Simulation summary

1. trigonal Mg₅Hg₃S₈ in P3m1, trigonal: hybrid DFT (HSE06) calculated lowest direct bandgap 1.660 eV
2. TiSiC2 in P63mc, -4.5% biaxial strain in the (10-10) plane: DFT (LDA) calculated lowest direct bandgap 0.932 eV
3. trigonal RbKCu₂Se₂ in P-3m1, trigonal: DFT (LDA) calculated lowest direct bandgap 0.490 eV
4. wurtzite zinc telluride in P6₃mc, hexagonal, biaxial ε_∥ = +2.4%, (10-10) plane: vdW-DF3-opt1 calculated lowest direct bandgap 0.880 eV [measured: ZnTe (P63mc): band gap 2.3 eV (nanostructure, micro-photoluminescence of single nanowires at room temperature)]
5. monoclinic GeClBr in C2/m, monoclinic, 4 GPa: r2SCAN+rVV10 calculated lowest direct bandgap 2.385 eV
6. monoclinic Cu₂TiS₃ in C2/m, monoclinic: DFT (PBEsol) calculated lowest direct bandgap 0.337 eV
7. cubic Ba₂RhVO₆ in Fm-3m, cubic: PBE0-1/3 calculated lowest direct bandgap 3.434 eV
8. ScGeSbS4 in R3m: HSEsol calculated lowest direct bandgap 0.851 eV
9. CdGa2HfO6 in P-3m1: HSE06+D3(BJ) calculated lowest direct bandgap 2.740 eV
10. monoclinic Rb₂ThAu₂Te₄ in C2/m, monoclinic, at the lattice parameters of K₂ThAu₂Te₄: r2SCAN50 calculated lowest direct bandgap 3.215 eV
11. orthorhombic LaLu₃Te₄F₄ in Imm2, orthorhombic: DD-PBE0+SOC calculated lowest direct bandgap 1.302 eV
12. monoclinic Cd₂Sn₂AsSb₃ in C2, monoclinic, uniaxial strain ∥ [100]: +3%: B3LYP+SOC (remark: doubtful: the k-mesh, or the interpolation on it, may be too coarse) calculated lowest direct bandgap 0.431 eV
13. rhombohedral tungsten disulfide, 1.5 GPa: HSE06+D3(BJ) calculated lowest direct bandgap 2.417 eV [measured: WS2 (3R, R3m) at ambient pressure: smallest direct gap 2.06 eV (77 K, A exciton transition energy, exciton binding not added)]
14. cubic Mg₃ZnO₄ in Pm-3m, cubic: QSGW calculated lowest direct bandgap 7.247 eV
15. Fr2Ag3I2Br3 in C2/m: hybrid DFT (HSE06) calculated lowest direct bandgap 3.453 eV
16. monoclinic Sr₂CaSnTe₂Se₂ in P2/m, monoclinic: HSE12 calculated lowest direct bandgap 2.517 eV